Calculated properties

Formula; Symmetry; Case; Functional; Remark; Result; experiment
Li2N3; C2/m, monoclinic; -; DFT (LDA); -; DOS within ~0.2 eV of EF 0.082 states/eV per atom; -
Cr4Co4Ga7; I4/mmm; -; DFT-PBE; -; maximum spin magnetic moment on a single atom 3.230 μB; -
WSe2 (tungsten(IV) selenide); -; ultrathin sheet, both in-plane lattice constants changed by +1%; MACE-MPA-0+D3(BJ) (machine-learned potential); -; "energy relative to the unstrained structure 2.651 meV/atom; mean normal membrane stress (tension positive) 1.331 N/m"; -
Mg2CdZn5O8; R3m; +0.75% biaxial strain in the (0001) plane; DFT-PBE; -; lattice strain perpendicular to the (0001) planes -0.538 %; -
In4P3Sb; P-43m, cubic; -; SevenNet-l3i5 (machine-learned potential); without LO-TO splitting; maximum zone-center phonon frequency (no LO-TO splitting) 309 cm^-1; -
Co2MoTa4W; P4/mmm, tetragonal; (110) biaxial strain, ε = +2.25%; DFT-PBE; -; net spin moment 0.26 μB/atom; -
Al2LuO6Y; R32, rhombohedral; -; DFT-PBEsol; -; mh* (harmonic average over directions) 0.876 m_0; -
MoSeTe3Ti; P3m1, trigonal; uniaxial [11-20] strain of -1.5%; rev-vdW-DF2; -; ⟨ε⊥⟩ 0.601 %; -
MgO; Fm-3m; -0.75% uniaxial strain along [110]; rigid-ion Morse (force field); -; volume per atom 9.5 Å3/atom; unstrained MgO (Fm-3m): volume = 9.28 Å³/atom (77 K, diffraction)
S (elemental sulfur); P3121, trigonal; biaxially strained by +2.25% in the (0001) plane, cell otherwise fixed; revPBE+D3; -; "energy relative to the unstrained structure 1.802 meV/atom; mean in-plane normal stress in the tension-positive convention 0.462 GPa"; -
Mn5Sn3; P63/mcm, hexagonal; -; PET-OMat-S (machine-learned potential); -; bulk modulus B0 61 GPa; -
Si4TaTi3; Pmmm, orthorhombic; biaxially strained by +4.5% in the (001) plane, cell otherwise fixed; PET-MAD-S 1.6 (machine-learned potential); -; "energy relative to the unstrained structure 49.67 meV/atom; mean in-plane normal stress in the tension-positive convention 10.95 GPa"; -
NiS (nickel sulphide); Fm-3m, cubic; +4.5% [111] uniaxial strain, lateral dimensions fixed; DFT-PBE; -; "average nearest-neighbor distance 2.405 angstrom; shortest Ni–X distance (X in the first shell) 2.405 angstrom; distance from nickel to the furthest atom in its first coordination sphere 2.405 angstrom"; -
SnGe3Si2N8; Pm; +1% biaxial strain in the (001) plane; DFT (LDA); -; CBM effective mass 0.32 m_0; -
SnS2 (stannic sulfide); -; ultrathin sheet; PW91; without LO-TO splitting; maximum zone-center phonon frequency (no LO-TO splitting) 347 cm^-1; -
PbSe4SnZn; I-4, tetragonal; uniaxial [001] strain of -1%; HSE06@PBE; -; computed min. direct gap 1.838 eV; -
La2Sc2InN5; C2/m; -; DFT (LDA); -; volume per atom 13.9 Å3/atom; -
Hf2N5Ta3; R-3m, rhombohedral; -; PW91; doubtful; DOS within ~0.2 eV of EF 0.365 states/eV per atom; -
L10 AuCu; P4/mmm; -; DFT-PBE; -; bulk modulus B0 141 GPa; AuCu (alloy, Fm-3m): bulk modulus = 163 GPa ((C11+2C12)/3 from measured elastic constants)
InP (indium monophosphide); -; uniaxial [001] strain of +1.6%; PET-OMat-S+D3(BJ) (machine-learned potential); -; wavenumber of the lowest-lying optical phonon at the Brillouin zone centre (negative if imaginary) 293.4 cm^-1; -
BiVO4; Cmmm; -; PET-MAD-S 1.6 (machine-learned potential); -; wavenumber of the lowest-lying optical phonon at the Brillouin zone centre (negative if imaginary) -432.9 cm^-1; -
As3In4Sb; P-43m, cubic; -; SevenNet-l3i5 (machine-learned potential); -; bulk modulus B0 43 GPa; -
Au2CRh2Se; P4mm, tetragonal; -; rev-vdW-DF2; -; "a-axis lattice constant 3.646 angstrom; lattice parameter c 7.471 angstrom; ρ 11.55 g/cm^3; average nearest-neighbor distance 2.245 angstrom"; -
AlInNb6; Pm-3, cubic; -; SevenNet-l3i5 (machine-learned potential); -; volume per atom 18.4 Å3/atom; -
Cd2SiO4 (cadmium orthosilicate); Pbam, orthorhombic; -; MACE-MPA-0 (machine-learned potential); -; volume per atom 11.2 Å3/atom; -
BiScO3 (bismuth scandium oxide); P3m1, trigonal; -; DFT-PBEsol; -; volume per atom 13.1 Å3/atom; BiScO3 (C2): volume = 13.73 Å³/atom (diffraction)
Ti3PtSi4; Pm; -; PET-OMat-S (machine-learned potential); -; "polycrystalline shear modulus in the Voigt-Reuss-Hill approximation 53.52 GPa; Hill Young's modulus EH 142.3 GPa"; -
rock salt titanium(IV) carbide; -; -; DFT (LDA); -; "DOS within ~0.2 eV of EF 0.150 states/eV per atom; polycrystalline shear modulus in the Voigt-Reuss-Hill approximation 195.8 GPa; Hill Young's modulus EH 476.5 GPa; elastic stiffness coefficient c11 587.4 GPa; elastic stiffness coefficient c12 127.1 GPa; elastic stiffness coefficient c44 175.7 GPa"; shear modulus = 182 GPa (isotropic average of measured elastic constants), Young's modulus = 462 GPa (298 K, average value), C11 = 500 GPa, C12 = 113 GPa (cubic, single crystal, 298 K), C44 = 180.9 GPa (single crystal, 298 K)
NbAs (niobium monoarsenide); I41md, tetragonal; -; PET-OMAD-S (machine-learned potential); -; bulk modulus B0 155 GPa; bulk modulus = 180 GPa (tetragonal, high-pressure XRD)
CdPSe3; R-3; +2% biaxial strain in the (0001) plane; r2SCAN+D3(BJ); -; "energy relative to the unstrained structure 6.235 meV/atom; mean in-plane normal stress in the tension-positive convention 2.086 GPa"; -
AsClGaLi; I212121, orthorhombic; -; DFT-PBE; doubtful; one-third of the trace of the high-frequency dielectric tensor 6.221; -
β-disodium disulfide; P63/mmc, hexagonal; -; DFT-PBEsol; -; "ρ 2.119 g/cm^3; average nearest-neighbor distance 2.512 angstrom; a-axis lattice constant 4.455 angstrom; lattice parameter c 10.04 angstrom; minimum pair distance r_min around Na sites 2.790 angstrom"; density = 2.05 g/cm³ (β, Li2O2 type), a = 4.494, c = 10.228 Å (β, Li2O2 type, X-ray diffraction)